DFT results

We ran DFT (PBEsol) on a freestanding sheet of PbBr2 (remark: without LO-TO splitting) and found that its highest phonon wavenumber at q = 0 (without LO–TO splitting) is 142 cm^-1.
We ran PET-OMAD-S (machine-learned potential) on α-Hg3S2Cl2 (4 GPa) (remark: without LO-TO splitting) and found that its highest phonon wavenumber at q = 0 (without LO–TO splitting) is 320 cm^-1.
When tetragonal SrC2 (space group I4/mmm, tetragonal) is calculated with DFT (PBE) (remark: without LO-TO splitting), the highest phonon wavenumber at q = 0 (without LO–TO splitting) is 1856 cm^-1. Experimentally, it has a highest zone-centre phonon of 1850 cm⁻¹ (powder).
When ordered Ba0.5Sr0.5TiO3 (space group P4/mmm, tetragonal) is calculated with PET-OMAD-S (machine-learned potential) (remark: without LO-TO splitting), the highest phonon wavenumber at q = 0 (without LO–TO splitting) is 699 cm^-1.
When ordered In0.2Ga0.2Al0.6As (space group R3m, rhombohedral) is calculated with PET-MAD-S 1.6 (machine-learned potential) (remark: without LO-TO splitting), the highest phonon wavenumber at q = 0 (without LO–TO splitting) is 380 cm^-1.
When rhombohedral LaOF is calculated with DFT (PBEsol) (remark: without LO-TO splitting), the highest phonon wavenumber at q = 0 (without LO–TO splitting) is 454 cm^-1.
When ScHO2 (space group Cmc2_1, orthorhombic) (2 GPa) is calculated with rev-vdW-DF2 (remark: without LO-TO splitting), the highest phonon wavenumber at q = 0 (without LO–TO splitting) is 2990 cm^-1.
We ran DFT (LDA) on a freestanding sheet of ordered In0.5Ga0.5S0.5Se0.5 (under an in-plane biaxial strain of +3%) (remark: without LO-TO splitting) and found that its highest phonon wavenumber at q = 0 (without LO–TO splitting) is 300 cm^-1.
When CsCaI2Br (space group Pmmm, orthorhombic) (-2% isotropic strain within the (001) plane) is calculated with DFT (PBEsol) (remark: without LO-TO splitting), the highest phonon wavenumber at q = 0 (without LO–TO splitting) is 261 cm^-1.
When YLuO3 (space group P3m1) (on the lattice of LaLuO3) is calculated with DFT (PBE) (remark: without LO-TO splitting), the highest phonon wavenumber at q = 0 (without LO–TO splitting) is 465 cm^-1.
We ran DFT (PBE) on Na4NBr (space group P-6m2, hexagonal) (remark: without LO-TO splitting) and found that its highest phonon wavenumber at q = 0 (without LO–TO splitting) is 288 cm^-1.
When C (space group Fd-3m) (+2% biaxial strain in the (001) plane, other dimensions held) is calculated with CHGNet 0.3.0 (machine-learned potential) (remark: without LO-TO splitting), the highest phonon wavenumber at q = 0 (without LO–TO splitting) is 988 cm^-1. As measured, unstrained C (diamond, Fd-3m) has a highest zone-centre phonon of 1331 cm⁻¹ (Raman).
We ran GFN1-xTB (tight binding) on ordered Ga0.5In0.5N (space group P-4m2, tetragonal) (1.5 GPa) (remark: without LO-TO splitting) and found that its highest phonon wavenumber at q = 0 (without LO–TO splitting) is 445 cm^-1.
When BiGaAl2Sb4 (space group P-4m2) is calculated with DFT (PBE) (remark: without LO-TO splitting), the highest phonon wavenumber at q = 0 (without LO–TO splitting) is 302 cm^-1.
When cinnabar-type HgO (+0.75% isotropic strain within the (0001) plane) is calculated with DFT (LDA) (remark: without LO-TO splitting), the highest phonon wavenumber at q = 0 (without LO–TO splitting) is 562 cm^-1.
We ran Tersoff (force field) on wurtzite ZnO (space group P63mc) (+2.4% uniaxial strain along [0001]) (remark: without LO-TO splitting) and found that its highest phonon wavenumber at q = 0 (without LO–TO splitting) is 654 cm^-1. Experiment gives ZnO (P63mc) a highest zone-centre phonon of 552 cm⁻¹ (the silent B1 mode, at 10 K, by inelastic neutron scattering, on a single crystal).
We ran rigid-ion Morse (force field) on ordered Sn0.5Si0.5O2 (space group P-3m1, trigonal) (remark: without LO-TO splitting) and found that its highest phonon wavenumber at q = 0 (without LO–TO splitting) is 1100 cm^-1.
When HfTeF2 (space group P4/mmm, tetragonal) (+1% isotropic strain within the (001) plane) is calculated with DFT (PBEsol) (remark: without LO-TO splitting), the highest phonon wavenumber at q = 0 (without LO–TO splitting) is 404 cm^-1.
We ran PET-OMat-S+D3(BJ) (machine-learned potential) on ZrSi5N8 (space group I-4, tetragonal) (remark: without LO-TO splitting) and found that its highest phonon wavenumber at q = 0 (without LO–TO splitting) is 964 cm^-1.
We ran DFT (PBEsol) on Th2Sn (space group I4/mcm, tetragonal) (remark: without LO-TO splitting) and found that its highest phonon wavenumber at q = 0 (without LO–TO splitting) is 169 cm^-1.
When Hg2SSe (space group P3m1) (-2.4% biaxial strain in the (0001) plane) is calculated with Stillinger-Weber (force field) (remark: without LO-TO splitting), the highest phonon wavenumber at q = 0 (without LO–TO splitting) is 345 cm^-1.
When CaPbPI (space group Pmm2, orthorhombic) is calculated with DFT (PBE) (remark: without LO-TO splitting), the highest phonon wavenumber at q = 0 (without LO–TO splitting) is 272 cm^-1.
We ran MACE-MPA-0 (machine-learned potential) on SrFeSnBi (space group I4/mmm, tetragonal) (remark: without LO-TO splitting) and found that its highest phonon wavenumber at q = 0 (without LO–TO splitting) is 188 cm^-1.
When Sr2LaFeO6 (space group R-3) is calculated with PET-OMat-S (machine-learned potential) (remark: without LO-TO splitting), the highest phonon wavenumber at q = 0 (without LO–TO splitting) is 552 cm^-1.